DFT results

Compound & Space group & Case & Theory & Result & measured \\
\hline
kesterite Cu$_2$ZnSnSe$_4$ & - & temperature: 300 & Boltzmann equation in r2SCAN & ⟨Γ/ω⟩ (phonon BTE, r2SCAN, 300 K) 2.54 %; proportion of κ$_L$ due to wave-like phonon tunnelling at 300 K (Boltzmann equation, r2SCAN) 1.87 % & - \\
YZrPt6 & Fm-3m & - & r2SCAN & total magnetic moment per atom 0.00 μB/atom & - \\
CaGeO3 wollastonite & P-1 & - & a fit to the RPA's screening (on r2SCAN's bands) & screening wave vector 1.36 Å⁻¹ & - \\
AgCdAlTe$_3$ & #122 & - & r2SCAN & average volume per atom 32.1 Å3/atom & - \\
Cu2CdSnSeS3 & Cm & - & HSEsol & total magnetic moment per atom 0.00 μB/atom & - \\
Nb$_4$AlC$_2$ & #194 & - & PBEsol & crystal density 7.11 g/cc; energy relative to competing phases -16 meV atom⁻¹; DOS at the Fermi level 0.30 per eV per atom & - \\
Sc$_3$GeC & #221 & - & r2SCAN+rVV10 & modulus of rigidity (G) 93 GPa; E 219 GPa & - \\
CaC$_2$O$_2$N$_2$ & #161 & wavelength: 1064 & crystal optics for second-harmonic generation (r2SCAN+rVV10's bands, shifted to HSE06's gap) & walk-off angle ρ for the best phase-matched direction at 1064 nm 7.1 deg; Δn(1064 nm) 0.275; shortest phase-matched second-harmonic wavelength 247 nm & - \\
Au$_3$InBi$_2$(100) surface & #63 & - & r2SCAN+rVV10 & E$_{surf}$ 0.67 J/m2 & - \\
WPd$_{12}$ & #204 & - & Meep, on r2SCAN & polarization extinction ratio (PER) of the wire grid at 248 nm 20.9 dB; optical transmission through the wire-grid polarizer (WGP) at 248 nm 46 % & - \\
ScNiP & #62 & - & r2SCAN & average volume per atom 13.8 Å3/atom & - \\
RbInO & #12 & - & r2SCAN & calculated bandgap energy 0.90 eV & - \\
HfTi$_4$N$_4$(31-2) surface & #12 & - & r2SCAN & WF 2.76 eV & - \\
lime (CaO) & - & - & r2SCAN & lattice thermal conductivity along the a axis at 300 K from the Boltzmann transport equation with r2SCAN 28.21 W/m-K; κ$_{lat}$,b (300 K, BTE, r2SCAN) 28.21 W/m-K; lattice thermal conductivity along [001] at 300 K obtained by solving the BTE with r2SCAN force constants 28.21 W/m-K; MFP below which phonons contribute 50% of κ$_{lat}$ at 300 K (r²SCAN, BTE) 33.4 nm; isotropic average of the lattice thermal conductivity tensor at 300 K without isotopic disorder (phonon Boltzmann equation, r2SCAN meta-GGA) 29.42 W/m-K; four-phonon scattering fraction for heat-carrying modes at 300 K from the Boltzmann transport equation with r2SCAN 10.4 % & thermal conductivity = 30 W/(m K) (300 K), thermal conductivity = 14 W/(m K) (ceramic, pore-free) \\
Tb5Ru2O12 & C2/m & - & r2SCAN with the gap of HSE06, with independent particles & thin-film extinction coefficient (k) at λ = 193 nm 0.54; refractive index n of the film at 193 nm 2.43 & - \\
Sc$_{12}$Ni$_5$In & #71 & - & r2SCAN & total magnetic moment per atom 0.00 μB/atom & - \\